First-principles data

Within CAM-B3LYP, Cs2SnP2Se6 (space group P21/c) (on the r2SCAN+rVV10 structure) is found to have a computed minimum direct band gap of 5.41 eV. As measured, it has a band gap of 2.06 eV (monoclinic). Within B3LYP, ilmenite NaBiO3 (space group R-3) is found to have a computed minimum direct band gap of 2.90 eV. Within DD-RSH-CAM, InSmBa2Se5 (space group Cmc2_1) (on the r2SCAN+rVV10 structure) (remark: 4f levels left out) is found to have a computed minimum direct band gap of 2.41 eV. Within r2SCAN0, spinel Cr2MnS4 is found to have a computed minimum direct band gap of 3.56 eV. Cd3Cs2Te4 (space group Ibam) was studied in revPBE+D3, where its computed minimum direct band gap equals 1.84 eV. Experimentally, it has a band gap of 2.45 eV (single crystal, direct, undoped). chalcostibite CuSbS2 (space group Pnma) was studied in vdW-DF2, where its computed minimum direct band gap equals 0.56 eV. As measured, it has a smallest direct gap of 1.6 eV (300 K, optical absorption). ZnSeO3 (space group Pbca) was studied in HSEsol, where its computed minimum direct band gap equals 5.84 eV. Within DD-r2SCANH with spin-orbit coupling, InBiBa2Se5 (space group Cmc2_1) (on the r2SCAN+rVV10 structure) is found to have a computed minimum direct band gap of 2.20 eV. wurtzite CdSe (space group P63mc) (on the r2SCAN+rVV10 structure) was studied in evGW0, where its computed minimum direct band gap equals 1.93 eV. When it is measured, the band gap is 1.74 eV (α, 298 K). Within r2SCANh, pyrite-type MnTe2 (space group Pa-3) is found to have a computed minimum direct band gap of 0.90 eV. InKSe2 (space group C2/c) (on the r2SCAN+rVV10 structure) was studied in DD-r2SCANH with spin-orbit coupling, where its computed minimum direct band gap equals 3.16 eV. Experiment gives InKSe2 (C2/c) an optical gap of 2.71 eV (at an unstated temperature, from a Tauc plot of absorption, on a film). Mn3Ta2O8 (space group I41/a) was studied in HSE06+D3 (remark: D3 may have made this false), where its computed minimum direct band gap equals 3.84 eV. Within DD-r2SCANH with spin-orbit coupling, Ag2KSbS4 (space group I-42m) (on the r2SCAN+rVV10 structure) is found to have a computed minimum direct band gap of 2.39 eV. Within B3LYP, beta-CdTeO3 (space group Pnma) is found to have a computed minimum direct band gap of 4.31 eV. antifluorite Li2Se was studied in PBE0, where its computed minimum direct band gap equals 5.08 eV. Cu2BaGeS4 (space group P3_121) was studied in HSEsol, where its computed minimum direct band gap equals 2.53 eV. As measured, it has a band gap of 2.47 eV (powder). Within PBE0, inverse spinel Fe2CuO4 (space group Imma) is found to have a computed minimum direct band gap of 3.42 eV. perovskite InLaO3 (on the r2SCAN structure) was studied in QSGW with the vertex, where its computed minimum direct band gap equals 5.61 eV. Within DD-r2SCANH with spin-orbit coupling, beta-NaFeO2-type GaLiSe2 (on the r2SCAN structure) is found to have a computed minimum direct band gap of 3.70 eV. As measured, it has a band gap of 3.34 eV (single crystal, 298 K). Within r2SCAN0, RbSb (space group P2_12_12_1) is found to have a computed minimum direct band gap of 1.89 eV. In the lab, RbSb (P212121) shows a band gap of 0.88 eV. orthorhombic SrPbO3 (space group Pnma) was studied in r2SCAN0, where its computed minimum direct band gap equals 2.31 eV. As measured, it has a band gap of 1.76 eV (optical). Within r2SCANh, orthorhombic CaSiN2 (on the r2SCAN structure) is found to have a computed minimum direct band gap of 4.73 eV. As measured, it has an optical gap of 4.16 eV (orthorhombic, approximate value, diffuse reflection spectrum). calciotantite (Ta4CaO11) was studied in PBE, where its computed minimum direct band gap equals 3.66 eV. Experimentally, it has a band gap of 4.5 eV (optical transmission). K3B6O10Cl (space group R3m) was studied in HSE06+D3, where its computed minimum direct band gap equals 7.02 eV. Within G0W0@r2SCAN, plus r2SCAN's shift by spin-orbit coupling, half-Heusler LiCdP (space group F-43m) (on the r2SCAN structure) is found to have a computed minimum direct band gap of 1.43 eV. Experimentally, LiCdP (F-43m) has a band gap of 1.3 eV (half-Heusler). LuCd4O10B3 (space group Cm) (on the r2SCAN structure) was studied in CAM-B3LYP, where its computed minimum direct band gap equals 7.06 eV. KH (space group Fm-3m) was studied in HSE06, where its computed minimum direct band gap equals 4.50 eV. Within HSE06+D3, melilite-type MgSr2Si2O7 is found to have a computed minimum direct band gap of 6.77 eV. Cu2PbO2 (space group C2/c) (on the r2SCAN structure) was studied in CAM-B3LYP, where its computed minimum direct band gap equals 4.69 eV. As measured, it has a band gap of 1.7 eV (powder, optical measurement). Within r2SCANh, alpha-GaF3 (on the r2SCAN structure) is found to have a computed minimum direct band gap of 7.40 eV. Measurements on it find a band gap of 9.8 eV. PtSe2 (space group P-3m1) (on the r2SCAN structure) was studied in G0W0@r2SCAN, where its computed minimum direct band gap equals 1.28 eV. Within HSE06+D3, Gd2O3 (space group Ia-3) is found to have a computed minimum direct band gap of 5.27 eV. When Gd2O3 (C2/m) is measured, the optical gap is 5.1 eV (roughly, at an unstated temperature, by electron energy-loss spectroscopy, on a thinned polycrystal).